Relaxed structures from a DFT study of interstitial Fe in As2Te3 (C2/m)

They can include metastable forms and reference structures, such as a clean host or a free molecule. Learned potentials proposed many of the starting structures, and made any amorphous part.

A periodic cell (20 As, 1 Fe and 30 Te atoms, charge -3, net moment 1 μB), relaxed in DD-RSH-CAM:
51
Lattice="-0.8559 0 9.9521 7.3066 -10.0542 0.0239 7.3066 10.0542 0.0239" pbc="T T T"
Te 5.518 -1.914 0.225
Te 5.423 -5.999 0.429
Te 12.589 -0.042 0.548
Te 5.333 2.112 0.451
Te 5.308 6.075 0.496
As 3.005 -1.879 1.265
As 9.946 -0.018 1.27
As 10.164 4.103 1.349
As 2.744 1.983 1.353
As 10.084 -4.014 1.687
Te 7.245 -8.199 2.644
Te 7.339 -3.78 2.613
Te 7.249 0.146 2.622
Te 7.484 4.26 2.9
Te 7.574 7.817 2.921
Te 3.881 -4.04 3.226
Te 10.779 2.019 3.253
Te 3.538 0.024 3.395
Te 10.769 -1.926 3.472
Te 3.303 4.08 3.504
As 8.245 -1.818 4.141
As 8.3 2.084 4.15
As 1.043 -0.06 4.156
As 8.228 -6.583 4.473
As 8.848 6.013 4.493
Fe 6.053 -4.958 4.72
As 5.019 -7.214 5.448
As 5.563 -2.313 5.609
As 5.368 2.188 5.832
As 5.438 6.141 5.883
As 12.856 0.21 6.04
Te 3.079 -2.044 6.447
Te 10.212 -3.915 6.634
Te 10.315 0.017 6.611
Te 2.849 2.081 6.592
Te 10.166 3.91 6.581
Te 6.544 -4.053 7.248
Te 6.407 0.234 7.254
Te 6.337 4.128 7.358
Te 6.465 8.01 7.429
Te 6.495 -8.018 7.671
As 3.696 -4.077 8.276
As 3.915 0.12 8.53
As 10.861 -2.011 8.572
As 3.537 4.187 8.66
As 11.042 1.962 8.805
Te 8.283 -1.941 9.469
Te 8.48 6.083 9.451
Te 1.132 -0.002 9.552
Te 8.366 2.078 9.577
Te 8.303 -5.952 9.701

A periodic cell (20 As, 1 Fe and 30 Te atoms, charge -3, net moment 3 μB), relaxed in DD-RSH-CAM:
51
Lattice="-0.8559 0 9.9521 7.3066 -10.0542 0.0239 7.3066 10.0542 0.0239" pbc="T T T"
Te 5.351 -5.911 0.363
Te 12.727 -0.026 0.399
Te 5.295 -2.04 0.476
Te 5.354 2.003 0.453
Te 5.407 6.111 0.59
As 10.11 -0.158 1.191
As 2.737 2.11 1.298
As 10.077 4.219 1.27
As 2.697 -1.911 1.565
As 10.152 -3.972 1.692
Te 7.211 -7.867 2.363
Te 7.364 0.084 2.611
Te 7.333 4.01 2.613
Te 7.32 -3.888 2.825
Te 7.308 8.008 2.781
Te 10.86 2.037 3.125
Te 3.494 -4.042 3.369
Te 3.416 0.023 3.432
Te 3.576 3.948 3.392
Te 10.802 -1.993 3.535
As 0.912 0.495 4.098
As 8.381 2.05 4.054
As 8.268 -1.853 4.201
As 8.276 6.004 4.166
As 8.835 -7.158 4.696
Fe 6.879 -5.478 4.999
As 4.886 -7.131 5.255
As 5.424 -1.839 5.765
As 12.847 0.566 5.886
As 5.373 2.08 5.948
As 5.553 6.009 5.887
Te 2.901 -1.986 6.486
Te 10.316 -4.04 6.612
Te 10.367 0.012 6.575
Te 10.142 3.919 6.599
Te 2.9 2.081 6.868
Te 6.379 -3.874 7.138
Te 6.478 8.033 7.267
Te 6.367 0.086 7.364
Te 6.443 4.003 7.447
Te 6.553 -7.836 7.643
As 3.567 -3.981 8.287
As 11.092 -1.922 8.431
As 11.036 2.086 8.713
As 3.691 4.224 8.729
As 3.63 -0.12 8.797
Te 8.456 -2.047 9.479
Te 8.413 1.979 9.549
Te 8.329 6.109 9.451
Te 8.411 -5.903 9.631
Te 1.026 -0.016 9.618

A periodic cell (20 As, 1 Fe and 30 Te atoms, charge -4), relaxed in DD-RSH-CAM:
51
Lattice="-0.8559 0 9.9521 7.3066 -10.0542 0.0239 7.3066 10.0542 0.0239" pbc="T T T"
Te 5.399 -6.03 0.275
Te 5.452 -1.96 0.404
Te 5.48 2.093 0.442
Te 12.516 0.017 0.549
Te 5.169 6.161 0.599
As 2.914 -2.064 1.333
As 2.917 2.006 1.339
As 10.156 4.073 1.253
As 9.825 -4.104 1.607
As 9.752 -0.117 1.694
Te 7.35 -8.025 2.29
Te 7.01 -4.114 2.532
Te 7.339 4.243 2.491
Te 7.351 8.09 2.564
Te 7.189 0.2 2.735
Te 3.537 -3.927 3.35
Te 3.517 0.114 3.386
Te 10.663 2.063 3.372
Te 3.469 4.011 3.364
Te 10.439 -2.1 3.602
As 0.979 0.257 3.973
As 8.153 2.235 4.05
As 8.322 6.135 4.071
As 8.62 -7.018 4.441
As 8.061 -2.769 4.518
Fe 7.16 -5.037 5.083
As 5.563 -6.831 5.446
As 5.585 -1.701 5.681
As 5.503 2.219 5.941
As 12.863 -0.003 6.032
As 5.472 6.121 6.008
Te 10.534 4.022 6.366
Te 3.047 -1.872 6.504
Te 10.307 0.032 6.527
Te 10.281 -4.042 6.661
Te 3.026 2.142 6.727
Te 6.437 -3.706 7.228
Te 6.528 0.179 7.303
Te 6.526 -8.113 7.516
Te 6.498 4.146 7.507
Te 6.395 8.06 7.576
As 3.788 -4.082 8.221
As 3.709 -0.07 8.617
As 10.913 1.901 8.608
As 3.657 4.121 8.704
As 10.748 -1.956 8.792
Te 8.381 -5.973 9.515
Te 1.167 0.024 9.507
Te 8.374 2.072 9.53
Te 8.489 6.112 9.467
Te 8.188 -1.937 9.683

A periodic cell (20 As, 1 Fe and 30 Te atoms, charge -4, net moment 4 μB), relaxed in DD-RSH-CAM:
51
Lattice="-0.8559 0 9.9521 7.3066 -10.0542 0.0239 7.3066 10.0542 0.0239" pbc="T T T"
Te 5.355 -6.019 0.296
Te 5.466 2.048 0.405
Te 5.432 -2.021 0.505
Te 12.56 0.029 0.54
Te 5.241 6.173 0.554
As 2.879 1.996 1.293
As 10.077 4.09 1.254
As 2.864 -2.082 1.414
As 9.879 -4.041 1.593
As 9.835 -0.071 1.661
Te 7.373 -7.99 2.316
Te 7.14 -4.193 2.533
Te 7.344 4.205 2.505
Te 7.307 8.093 2.564
Te 7.225 0.227 2.701
Te 3.532 0.06 3.329
Te 3.491 -3.985 3.381
Te 10.711 2.111 3.361
Te 3.565 3.984 3.355
Te 10.467 -2.056 3.597
As 1.013 0.285 3.979
As 8.203 2.231 4.061
As 8.264 6.137 4.065
As 8 -2.507 4.333
As 8.832 -7.188 4.553
Fe 7.625 -4.995 5.256
As 5.625 -6.855 5.546
As 5.354 -1.817 5.701
As 12.878 0.241 5.935
As 5.409 2.182 5.897
As 5.331 6.041 5.862
Te 10.573 3.997 6.416
Te 2.889 -1.936 6.54
Te 10.34 0.074 6.497
Te 10.133 -4.036 6.707
Te 2.96 2.078 6.822
Te 6.429 0.111 7.196
Te 6.398 -3.648 7.302
Te 6.322 7.989 7.317
Te 6.404 4.129 7.409
Te 6.578 -8.097 7.639
As 3.748 -4.108 8.32
As 10.899 1.958 8.601
As 3.739 -0.117 8.691
As 3.626 4.191 8.691
As 10.809 -1.881 8.764
Te 8.356 -5.934 9.528
Te 1.185 -0.045 9.54
Te 8.367 2.068 9.481
Te 8.442 6.104 9.458
Te 8.243 -1.916 9.72

A periodic cell (20 As and 30 Te atoms), relaxed in HSE06:
50
Lattice="-0.8559 0 9.9521 7.3066 -10.0542 0.0239 7.3066 10.0542 0.0239" pbc="T T T"
Te 12.713 0.013 0.35
Te 5.398 6.038 0.331
Te 5.378 -6.01 0.355
Te 5.39 -1.997 0.389
Te 5.398 2.008 0.379
As 10.224 -4.061 1.423
As 2.902 -2.013 1.425
As 2.895 1.989 1.4
As 10.181 4.031 1.406
As 10.247 -0.007 1.454
Te 7.465 -8.022 2.682
Te 7.481 4.012 2.719
Te 7.451 8.053 2.672
Te 7.532 -3.985 2.766
Te 7.549 -0.019 2.79
Te 3.603 -3.977 3.393
Te 11.047 -2.001 3.404
Te 3.587 0.004 3.398
Te 10.981 2.052 3.416
Te 3.64 4.014 3.398
As 1.109 0.008 4.136
As 8.48 -6.036 4.191
As 8.519 2.024 4.22
As 8.432 6.044 4.17
As 8.597 -2.012 4.261
As 12.488 0.011 5.744
As 5.26 -6.01 5.785
As 5.307 -2 5.821
As 5.316 2.011 5.811
As 5.241 6.029 5.767
Te 10.097 -4.029 6.645
Te 2.839 -1.982 6.617
Te 10.055 0.025 6.644
Te 2.852 2.012 6.614
Te 10.109 4.068 6.634
Te 6.242 -8.05 7.201
Te 6.236 8.07 7.184
Te 6.281 -4.014 7.279
Te 6.301 0.004 7.303
Te 6.293 4.039 7.262
As 3.575 -4.011 8.576
As 10.865 -2.029 8.557
As 3.575 -0.021 8.571
As 10.898 2.014 8.614
As 3.623 3.978 8.602
Te 1.085 0.012 9.609
Te 8.388 6.045 9.642
Te 8.421 -6.027 9.651
Te 8.408 -2.006 9.683
Te 8.406 2.013 9.677
